C2H2K2N8O5 (Pnna): theory against experiment

Volume. In the lab it is 12.18 Å³/atom (153 K, diffraction). Calculations give 11.83 Å³/atom with r²SCAN+rVV10.